First-principles data

compound, symmetry, case, measured, theory, remark, result
AlBP2, P3m1, -, -, LDA, -, formation energy -0.22 eV atom⁻¹
NaLaHf2Se6, Amm2, -, -, PBE, -, electron band mass 0.43 m_0
bromine trifluoride (BrF3), Cmc2_1, -, -, HSE06@PBE, -, computed smallest direct gap 4.260 eV
B2 CdAu, Pm-3m, -, -, AM05, -, N(E) within ~0.2 eV of EF 0.229 states/eV per atom; Fermi-surface average of vF 16.36 10⁵ m/s
CoNi6Cu, P4/mmm, +0.8% strain applied along the [001] axis, -, EAM (force field), -, volume 11.1 Å3/atom
monoclinic Nb6C5, -, -, volume = 12.00 Å³/atom (diffraction), PBE, -, volume 12.2 Å3/atom
germanium (Ge), Ia-3, -, -, r2SCAN, -, N(E) within ~0.2 eV of EF 0.152 states/eV per atom
AuCuO, Cmme, -, -, PBE, -, volume 15.7 Å3/atom
TiGe3O8, Immm, -, -, PBEsol, doubtful: it includes the strain energy of another functional's geometry, formation energy -2.06 eV atom⁻¹
germanium monosulfide (GeS), Fm-3m, -, GeS (Pnma): band gap = 1.8 eV (300 K), rVV10, doubtful: the gap is so narrow that the bands may be crossed or inverted, computed energy band gap 0.12 eV
CaMg2Sb2, P-3m1, +0.75% biaxial strain in the (0001) plane, -, PET-OMAD-S+D3(BJ) (machine-learned potential), -, energy relative to the unstrained structure 0.940 meV/atom; mean biaxial stress (tension positive) 0.749 GPa
double perovskite LiLa2RuO6, -, +0.75% strain applied along the [010] axis, unstrained LiLa2RuO6 (P21/c): volume = 12.20 Å³/atom (diffraction), PBE, not the ground state, volume 12.7 Å3/atom
CuAlNBr, I2_12_12_1, ε_biax = +0.8% in the (001) plane, -, PET-MAD-S 1.6 (machine-learned potential), -, energy relative to the unstrained structure 1.318 meV/atom; mean biaxial stress (tension positive) 1.585 GPa
sodium lanthanum titanate (NaLaTi2O6), Cmmm, using the NaLaHf2O6 cell parameters, -, HSEsol, -, computed smallest direct gap 2.992 eV
GaIn3O6, Pm, +3% uniaxial strain along [100], -, PBEsol, -, electron band mass 0.15 m_0
GaY2N3, P3m1, -, -, PBE, -, electron band mass 0.20 m_0